Simulation summary

## ordered Sn0.4Si0.6 (space group Imm2)
PBEsol results
cell volume per atom: 25.3 Å³/atom

## TaSiC2 (space group P63mc)
PBE results
cell volume per atom: 12.4 Å³/atom

## CaCdAsI (space group Pmm2)
MACE-MPA-0 (machine-learned potential) results
cell volume per atom: 38.4 Å³/atom

## Zn3GaN (space group Pm-3m)
r2SCAN+SOC results
cell volume per atom: 14.1 Å³/atom

## ordered Ta0.5Nb0.5N (space group P-6m2), at 3 GPa
vdW-DF-C09 results
cell volume per atom: 10.5 Å³/atom

## Ge3SSe2 (space group P-3m1)
MACE-MPA-0 (machine-learned potential) results
cell volume per atom: 21.9 Å³/atom

## CdCaF4 (space group Cmmm)
PBE+U results
cell volume per atom: 16.3 Å³/atom

## InAlPSb (space group Pmm2), +1.2% uniaxial strain along [001]
PET-OMat-S (machine-learned potential) results
cell volume per atom: 28.1 Å³/atom

## IrCo2 (space group P3m1), at 1.5 GPa
PBE results
cell volume per atom: 12.3 Å³/atom

## ordered In0.5Ga0.5As0.75Sb0.25 (space group Pm)
PBE results
cell volume per atom: 28.2 Å³/atom

## PdSn (space group P63/mmc)
PBEsol results
cell volume per atom: 19.8 Å³/atom
measured: PdSn (Pnma): volume 18.74 Å³/atom (diffraction)

## ordered Cs0.5Rb0.5Cl0.5I0.5 (space group R3m)
PBE results
cell volume per atom: 48.1 Å³/atom

## rhombohedral antimony (space group R-3m)
SevenNet-l3i5 (machine-learned potential) results
cell volume per atom: 32.1 Å³/atom
measured: volume 30.20 Å³/atom (diffraction)

## InGa4P5 (space group I-4)
GFN1-xTB (tight binding) results
cell volume per atom: 23.0 Å³/atom

## CuAu-type In0.5Ga0.5As
MACE-MPA-0 (machine-learned potential) results
cell volume per atom: 26.8 Å³/atom

## spinel V3O4, -1.2% biaxial strain in the (001) plane
PBEsol results
cell volume per atom: 10.5 Å³/atom

## Bi2Sb4SeTe8 (space group Cm)
PET-OMat-S+D3(BJ) (machine-learned potential) results
cell volume per atom: 32.0 Å³/atom

## ordered Sn0.5Ge0.25Si0.25O2 (space group Cmmm), +3% biaxial strain in the (001) plane
PBE results
cell volume per atom: 11.1 Å³/atom

## ordered Zr0.5Ti0.5 (space group Pm-3m), at 10 GPa
PBEsol results
cell volume per atom: 17.7 Å³/atom

## ordered Hf0.5Ti0.5N (space group C2/m), +1.6% biaxial strain in the (001) plane
PBE results
cell volume per atom: 11.0 Å³/atom

## ordered In0.5Ga0.5N (space group P4/mmm), at 20 GPa
PBEsol results
cell volume per atom: 10.3 Å³/atom

## MgZn5O6 (space group Cm), +0.8% biaxial strain in the (001) plane
SevenNet-l3i5 (machine-learned potential) results
cell volume per atom: 12.5 Å³/atom

## Fe3Co2Ni (space group Cmmm), +3% uniaxial strain along [100]
EAM (force field) results
remark: doubtful: it relaxed to a cell whose proportions differ from the given one's by over 8%
cell volume per atom: 11.5 Å³/atom

## Sr2OCl2 (space group Cmmm), at 6 GPa
PBEsol results
cell volume per atom: 20.9 Å³/atom

## HfZr2O6 (space group C2)
PBE results
cell volume per atom: 25.4 Å³/atom

## Cu3VSeS3 (space group R3m), +1.5% biaxial strain in the (0001) plane
PBEsol results
cell volume per atom: 19.6 Å³/atom

## CdAs2 (space group I4122)
PET-OMAD-S (machine-learned potential) results
cell volume per atom: 24.8 Å³/atom

## Be2ZnF6 (space group C222), +2.4% biaxial strain in the (001) plane
PBEsol results
cell volume per atom: 15.2 Å³/atom

## Hg3Zn3SeTe5 (space group P3m1), +0.5% biaxial strain in the (0001) plane
WC results
cell volume per atom: 30.1 Å³/atom

## AlBNP (space group P-6m2)
PBE+D3(BJ) results
cell volume per atom: 14.0 Å³/atom

## Ca2ZrSnO6 (space group I4/m)
PBE results
cell volume per atom: 13.2 Å³/atom

## Ga5BP6 (space group Cm)
r2SCAN results
cell volume per atom: 18.6 Å³/atom